First-principles data

K<sub>2</sub>FeGe<sub>3</sub>Se<sub>8</sub> (P2<sub>1</sub>, No. 4) | RPBE (remark: it relaxed far from the starting structure) | volume 34.9 Å³/atom [lab value: volume = 28.22 Å³/atom (153 K, diffraction)]
V (Im-3m, No. 229) | rVV10 | longitudinal sound speed c<sub>l</sub> 6.16 km/s | speed of sound (shear) 2.49 km/s | Debye temperature T<sub>D</sub> 349 K [lab value: longitudinal speed of sound = 6000 m/s, or 6 km/s (bcc), transverse speed of sound = 2.78 km/s (polycrystal, 293 K), Debye temperature = 399 K (calorimetric, limit T to 0 K)]
Ni<sub>3</sub>V<sub>2</sub>O<sub>8</sub> (Cmce, No. 64) | MS2 | volume 10.5 Å³/atom [lab value: volume = 10.65 Å³/atom (diffraction)]
t-Te | AM05 | unit-cell parameter a 4.357 Å | lattice parameter c 5.940 Å [lab value: a = 4.457, c = 5.929 Å (selenium type, hexagonal)]
B2 RuGa (Pm-3m, No. 221) | OFR2 | local spin moment on Ru 0.00 Bohr magnetons
Y<sub>5</sub>Sn<sub>3</sub> (P6<sub>3</sub>/mcm, No. 193) | rev-vdW-DF2 | total magnetic moment per atom 0.00 μ_B/atom
CsSbS<sub>2</sub> (P2<sub>1</sub>/c, No. 14) | r2SCAN | volume 33.7 Å³/atom [lab value: volume = 32.64 Å³/atom (diffraction)]
K<sub>2</sub>B<sub>4</sub>O<sub>7</sub> (P-1, No. 2) | r2SCAN0 | volume 11.8 Å³/atom [lab value: volume = 11.92 Å³/atom (diffraction)]
pyrite-type PtSb2 (Pa-3) | optB88-vdW | volume 23.6 Å³/atom [lab value: volume = 22.28 Å³/atom (diffraction)]
Zr2InC MAX phase (P63/mmc) | revTPSS | isotropic shear modulus 89.7 GPa | orientation-averaged Young's modulus 218 GPa | isotropic Poisson's ratio 0.216 | elastic modulus C<sub>11</sub> 266 GPa | elastic modulus C<sub>12</sub> 66.4 GPa | elastic modulus C<sub>13</sub> 64.6 GPa
calcite-type CoCO<sub>3</sub> | r2SCAN+D3 (remark: D3 may have made this false) | elastic modulus C<sub>33</sub> 167 GPa | elastic modulus C<sub>44</sub> 56.8 GPa | elastic modulus C<sub>66</sub> 75.4 GPa
CoTa2O6 (P42/mnm) | HSE06 | local spin moment on Co 2.64 Bohr magnetons
Li<sub>3</sub>Al<sub>2</sub> (R-3m, No. 166) | r2SCANh | unit-cell parameter a 4.439 Å | lattice parameter c 14.207 Å [lab value: a = 4.482, c = 14.18 Å (powder X-ray diffraction)]
Ba<sub>3</sub>Zr<sub>2</sub>S<sub>7</sub> (P4<sub>2</sub>/mnm, No. 136) | BEEF-vdW | unit-cell parameter a 7.164 Å | lattice parameter c 25.572 Å [lab value: a = 7.056, c = 25.371 Å (153 K, diffraction)]
cubic KTaO<sub>3</sub> | HSEsol (remark: of the electrons alone, at long wavelengths) | refractive index n 2.14 | birefringence magnitude 0.000 [lab value: refractive index = 2.24 (cubic, single crystal, at 623 nm)]
Pr<sub>2</sub>Te<sub>4</sub>O<sub>11</sub> (C2/c, No. 15), on the r2SCAN structure | CAM-B3LYP (remark: 4f levels left out) | computed smallest valence-to-conduction band separation at the same k-point 7.88 eV